crystal & symmetry & system & theory & remark & result & measured \\
\hline
Cu6SnTeSe4S4 & Imm2 & - & PBEsol & without LO-TO splitting & top zone-centre optical mode 349 1/cm & - \\
In2GaAlAs4 & Cm & - & r2SCAN & without LO-TO splitting & top zone-centre optical mode 349 1/cm & - \\
CuMg & #63 & - & MS0 & - & formation energy from the elements -0.08 eV atom⁻¹ & - \\
Ba2CuIr & #160 & - & r2SCAN & - & (ρλ)_ab 61.68 10⁻¹⁶ Ω m²; ρλ along the c-axis 33.80 10⁻¹⁶ Ω m² & - \\
GeSiW6 & #200 & - & PBEsol & - & resistivity ρ at 300 K 15.4 micro-ohm cm & - \\
Al4SrY & #119 & - & HISS & - & lowest zone-centre optic mode frequency (negative when imaginary) 95.69 1/cm & - \\
BaCu3O5Sr & #38 & -2% isotropic strain within the (001) plane & MACE-MPA-0 (machine-learned potential) & - & atomic volume 14.2 Å^3/atom & - \\
AuC4CuRb2 & #47 & at 0.5 gigapascals & r2SCAN+D4 & - & calculated Eg (direct) 2.015 eV & - \\
Ba3MoO6 & #148 & - & HSE06 & - & lowest zone-centre optic mode frequency (negative when imaginary) 60.88 1/cm & - \\
LaYAuZn & P4mm & - & PBEsol & - & formation energy from the elements -0.56 eV atom⁻¹ & - \\
Sc2Te & #139 & - & HISS & without LO-TO splitting & top zone-centre optical mode 308 1/cm & - \\
GeSiSn & #164 & - & HSEsol+SOC & - & atomic volume 25.0 Å^3/atom & - \\
GeHfO8Sn2 & #35 & - & LDA & - & electron band mass 0.27 m₀ & - \\
Mg2HfTiAg8 & Immm & - & GAM & - & density of states within about 0.4 eV of the Fermi energy 0.550 states/eV per atom & - \\
cubic Cl2Sr & - & +1.2% isotropic strain within the (111) plane & evGW0@r2SCAN & - & calculated E_gap 7.98 eV & unstrained Cl2Sr (Fm-3m): band gap = 7.5 eV (Cl K and L2) \\
Mg3Se2Te2Zn & #160 & in the Cd3ZnSe2Te2 lattice & r2SCAN+SOC & - & calculated Eg (direct) 1.507 eV & - \\
Ru2Ta2W & #107 & - & PET-OMat-S (machine-learned potential) & - & atomic volume 16.1 Å^3/atom & - \\
SSe2Zn3 & #36 & - & PBEsol & - & formation energy from the elements -0.71 eV atom⁻¹ & - \\
Mn2OsSi & #47 & +1.2% isotropic strain within the (100) plane & PBEsol & doubtful & density of states within about 0.2 eV of the Fermi energy 0.528 states/eV per atom; Fermi-surface average of vF 2.656 10⁵ m/s; spin polarization P close to the Fermi level 81.84 %; maximum local spin moment 2.708 Bohr magnetons; elastic strain energy 4.121 meV atom⁻¹; average in-plane stress (tensile positive) 4.819 GPa & - \\
Ag2Au3Cu & #12 & [010] axis strained by +3%, remaining dimensions unchanged & HSE12s+SOC & - & density of states within about 0.2 eV of the Fermi energy 0.223 states/eV per atom; elastic strain energy 6.762 meV atom⁻¹; applied uniaxial stress (σ > 0 for tension) 3.775 GPa & - \\
Br2Cs2I4S & #139 & - & PET-MAD-S 1.6 (machine-learned potential) & - & bulk elastic modulus 11 GPa & - \\
As3SbSr8 & #38 & - & MACE-MPA-0 (machine-learned potential) & - & bulk elastic modulus 29 GPa & - \\
Ge2Si3C2 & R3m & at 2 GPa & HSE06 & - & density of states within about 0.4 eV of the Fermi energy 0.102 states/eV per atom & - \\
BaGa3Pt & #107 & - & SevenNet-l3i5 (machine-learned potential) & - & C44 17.59 GPa; polycrystalline Poisson's ratio ν (Hill average) 0.371; longitudinal sound speed in the polycrystalline material 3.112 km/s; transverse acoustic velocity vT in polycrystalline form 1.407 km/s; θD from elastic constants 166.7 K & - \\